With hybrid DFT (HSE06), we obtain for the Y3NiIn5(10-10) surface (space group P-62m) (film 19.1 angstroms in thickness) a computed band gap of 0.00 eV. Calculations on the RuPdP(110) surface (space group F-43m) (film 7.8 angstroms in thickness) with hybrid DFT (HSE06) (remark: doubtful: it includes the strain energy of another functional's geometry) yield a surface energy of 1.61 J/m2. With PBE0-1/3, we obtain for As_{Se} in SnSSe (space group I2_12_12_1) (doped with 25% arsenic) a computed widest gap near the Fermi level of 2.905 eV, a computed gap between filled and empty levels of 2.905 eV, a net spin moment of the cell of 1 μB and a largest spin moment on one atom of 0.425 μB. As measured, SnSSe (alloy, P-3m1) has a band gap of 1.59 eV (nanostructure, diffuse reflectance). With DFT (PBEsol), we obtain for CaCo4P2 (space group P4_2/mnm) a density of states within about 0.4 eV of the Fermi level of 0.957 states/eV per atom. Calculations on neutral V_{O} (site 3 of 3) in Ag2P2O7 (space group C2/m) (supercell size: 33 atoms, reference: pure elements) with DFT (r2SCAN) yield a formation energy of 2.43 eV. With AM05, we obtain for neutral V_{Sr} (8-fold site) in Sr4Hf3TiO12 (space group P-1) (supercell size: 40 atoms) (remark: doubtful: the moment doesn't fit the electron count, so bands are partly filled on this k-mesh) a net spin moment of the cell of 0.664 μB and a largest spin moment on one atom of 0.130 μB. Calculations on the Hf6AgSb2(10-10) surface (space group P-62m) (film 13.3 angstroms in thickness) with DFT (PBEsol) yield a work function of 4.06 eV. Calculations on neutral Mg_{Ru} in Mg3Ru3Ga2B (space group P-62m) (supercell size: 27 atoms, reference: pure elements) with r2SCAN+SOC yield a formation energy of 0.58 eV. With PET-OMat-S (machine-learned potential), we obtain for neutral V_{In} (site 3 of 4) in In2Ga2PAs3 (space group Pm) (supercell size: 32 atoms, reference: pure elements) a formation energy of 2.93 eV. Calculations on Pd_{Au} in NbAu2 (space group P6/mmm) (site fraction 1/18) with PET-OMat-S (machine-learned potential) yield a substitution energy of -0.46 eV. Calculations on Na_{In} in wurtzite InP (site fraction 1/18) with DFT-LDA (remark: doubtful: the moment doesn't fit the electron count, so bands are partly filled on this k-mesh) yield a net spin moment of the cell of 0.751 μB and a largest spin moment on one atom of 0.156 μB. Calculations on a neutral Y-on-Sn antisite (site 2 of 2) in Y8InSn5 (space group I-4) (28-atom cell, from the pure elements) with hybrid DFT (HSE06) (remark: doubtful: it includes the strain energy of another functional's geometry) yield a formation energy of 3.65 eV. With vdW-DF2, we obtain for neutral V_{Ga} in Hf4GaN2 (space group P2_1/m) (supercell size: 28 atoms) a density of states within about 0.4 eV of the Fermi level of 0.361 states/eV per atom. Calculations on neutral V_{Zn} in Ca2Pd3Zn (space group R-3m) (supercell size: 24 atoms) with optB88-vdW yield a density of states within about 0.4 eV of the Fermi level of 0.376 states/eV per atom. Calculations on Sc4Au3Sn (space group C2/m) with DFT (PBEsol) yield a volume of 19.6 Å³/atom. Calculations on K4ZnSb2 (space group R-3m) with DFT (PBEsol) yield a bulk modulus of 14 GPa. Calculations on the SrAl2H2(11-20) surface (space group P-3m1) (film 6.8 angstroms in thickness) with hybrid DFT (HSE06) (remark: doubtful: it includes the strain energy of another functional's geometry) yield a surface energy of 1.15 J/m2. Calculations on the HfTaAu(100) surface (space group P4/nmm) (film 10.3 angstroms in thickness) with hybrid DFT (HSE06) yield a computed band gap of 0.00 eV. Calculations on CaPt6B2 (space group P-31m) with DFT (r2SCAN) yield a density of states within about 0.4 eV of the Fermi level of 0.277 states/eV per atom. With DFT-LDA, we obtain for Ti_{Zr} in ZrNbV4 (space group F-43m) (site fraction 1/4) (remark: doubtful: it includes the strain energy of another functional's geometry) a substitution energy of -0.03 eV. With hybrid DFT (HSE06), we obtain for Ti2ZnSn (space group I4/mmm) a computed band gap of 0.00 eV. With MACE-MPA-0 (machine-learned potential), we obtain for Cs2TaVCl12 (space group P2/m) a formation energy of -1.56 eV/atom. Calculations on Na_{Li} in a sheet of Li2PdI6 (site fraction 1/8) with DFT (PBEsol) yield an electron affinity of 5.30 eV. With hybrid DFT (HSE06), we obtain for Bi_{Ti} in Ca4TiN4 (space group P-1) (site fraction 1/4) (remark: doubtful: it includes the strain energy of another functional's geometry) a substitution energy of 6.97 eV.